{"compound": "AuAl31Bi16Sb16", "space_group": "C2, No. 5", "method": "r2SCAN+rVV10", "formation energy [eV/atom]": -0.08}
{"compound": "BeHfTe", "space_group": "P63/mmc, No. 194", "method": "r2SCAN+rVV10", "formation energy [eV/atom]": -0.49}
{"compound": "P4O8 (20-1)", "space_group": "C2/c, No. 15", "method": "r2SCAN+rVV10", "E_surf [J/m^2]": 0.21}
{"compound": "Ca7Sc16TiSe32 (10-1)", "space_group": "C2/m, No. 12", "method": "r²SCAN", "E_surf [J/m^2]": 0.69}
{"compound": "cubic perovskite BaMoO3", "space_group": "Pm-3m", "system": "(100) surface", "method": "r2SCAN+rVV10", "E_surf [J/m^2]": 1.50}
{"compound": "VFe14Ge", "space_group": "Cmmm, No. 65", "method": "r²SCAN", "cell volume per atom [A^3/atom]": 11.9}
{"compound": "AgFeV2O7", "space_group": "P-1, No. 2", "system": "neutral O vacancy (Vac_O)", "method": "r2SCAN+U", "vacancy-induced change in total magnetic moment [μB]": 0.00}
{"compound": "CsSbSe2", "space_group": "P-1, No. 2", "method": "HSE06", "calculated E_g [eV]": 2.32}
{"compound": "Sc6Os7Al16 (110)", "space_group": "Fm-3m, No. 225", "method": "r2SCAN+rVV10", "E_surf [J/m^2]": 2.07}
{"compound": "Y2FeCrO6", "space_group": "P21/c, No. 14", "method": "r2SCAN+U", "highest magnetic moment on any atom [μB]": 3.94, "saturation magnetisation μ_0M_s [T]": 0.00, "FM stabilisation energy against the most favourable competing order [meV per magnetic atom]": -94}
{"compound": "Na2TeO4", "space_group": "Pbcn, No. 60", "observed": "volume 13.22 Å³/atom (diffraction)", "method": "r2SCAN+rVV10", "cell volume per atom [A^3/atom]": 12.7}
{"compound": "Er2Al", "space_group": "Pnma, No. 62", "method": "r²SCAN", "formation energy of the most stable exchange antisite pair [eV]": 1.76}